DFT results

According to DFT-r2SCAN, a (0001)-oriented surface of Mn3Pt (P63/mmc, no. 194) has a work function of 4.54 eV.

At the DFT-r2SCAN level, the (213) surface of LuNi2B2C (I4/mmm) (no spin) shows a work function of 3.91 eV.

According to DFT-r2SCAN, a (011)-oriented surface of NiPtS2 (Pmmm, no. 47) (spin polarisation off) has a work function of 5.26 eV.

According to DFT-r2SCAN, a (105)-oriented surface of B2Co2Dy (I4/mmm, no. 139) (spin polarisation off) has a work function of 3.33 eV.

According to DFT-r2SCAN, a (211)-oriented surface of Fe3Pt (Pm-3n, no. 223) has a work function of 4.30 eV.

According to DFT-r2SCAN, the (411) surface of Nb4WSi3 (I4/mcm) has a work function of 4.16 eV.

At the r2SCAN+rVV10 level, a (101)-oriented surface of SbSc5Te5 (C2/m, no. 12) shows a work function of 3.85 eV.

According to DFT-r2SCAN, the (102) surface of Ti2Co4BeSi (I41/amd) has a work function of 4.44 eV.

At the DFT-r2SCAN level, a (210)-oriented surface of In2Mg2PtRu (P42/nnm, no. 134) shows a work function of 3.96 eV.

At the DFT-r2SCAN level, the (110) surface of NaZn9Ga2 (I41/amd) shows a work function of 3.86 eV.

At the DFT-r2SCAN level, a (111)-oriented surface of Pd6YZr (P4/mmm, no. 123) shows a work function of 4.07 eV.

According to DFT-r2SCAN, the (301) surface of FeCoB (Fmmm) has a work function of 4.81 eV.

At the DFT-r2SCAN level, a (001)-oriented surface of Na4OPd2 (P4/nmm, no. 129) shows a work function of 2.28 eV.

At the DFT-r2SCAN level, a (01-12)-oriented surface of InRu5Sc4 (R-3m, no. 166) shows a work function of 3.48 eV.

According to DFT-r2SCAN, a (210)-oriented surface of GaLiMg (Pnma, no. 62) has a work function of 3.83 eV.

At the r2SCAN+rVV10 level, the (0001) surface of IrTe2 (P-3m1) shows a work function of 5.15 eV. Experiment gives IrTe2 (P-3m1) a work function of 5.3 eV (single crystal, (001) face, 298 K, photoemission secondary-electron edge).

At the DFT-r2SCAN level, a (010)-oriented surface of BGd6Si3 (Amm2, no. 38) shows a work function of 3.02 eV.

According to DFT-r2SCAN, the (10-12) surface of Sc4As3Te (P63/mmc) has a work function of 3.94 eV.

According to DFT-r2SCAN, a (110)-oriented surface of LaNi2O6Sr (Fm-3m, no. 225) has a work function of 6.22 eV.

At the DFT-r2SCAN level, a (10-10)-oriented surface of tantalum carbide (P63/mmc, no. 194) shows a work function of 3.72 eV. Measurements on TaC (Fm-3m) find a work function of 3.8 eV.

According to DFT-r2SCAN, a (001)-oriented surface of BaGa2Si4 (Fddd, no. 70) has a work function of 3.85 eV.

At the DFT-r2SCAN level, a (102)-oriented surface of SbScSe (P4/nmm, no. 129) shows a work function of 4.67 eV.

According to DFT-r2SCAN, a (001)-oriented surface of CuHfZr (P4/nmm, no. 129) has a work function of 3.86 eV.

According to r2SCAN+D4, a (010)-oriented surface of Ag5H4Pt2 (Cmmm, no. 65) has a work function of 4.58 eV.

According to DFT-r2SCAN, a (111)-oriented surface of AgZn3 (Pm-3m, no. 221) has a work function of 4.58 eV.

According to DFT-PBEsol, a (31-1)-oriented surface of C3Cr2U2 (C2/m, no. 12) (spin polarisation off) has a work function of 3.49 eV.

At the DFT-r2SCAN level, a (01-15)-oriented surface of B2CHf2 (R-3m, no. 166) shows a work function of 4.04 eV.

At the DFT-r2SCAN level, a (110)-oriented surface of Al2CuNi (Fm-3m, no. 225) (spin polarisation off) shows a work function of 4.75 eV.

According to r2SCAN+rVV10, a (001)-oriented surface of AgNbSe3 (Pnma, no. 62) has a work function of 5.23 eV.

According to r2SCAN+D4, a (0001)-oriented surface of Br2CTi2 (P-3m1, no. 164) has a work function of 4.34 eV.

At the DFT-r2SCAN level, a (20-21)-oriented surface of Ge2NaPd3 (P6/mmm, no. 191) shows a work function of 4.36 eV.

According to DFT-r2SCAN, a (01-12)-oriented surface of CTc4 (R-3m, no. 166) has a work function of 4.55 eV.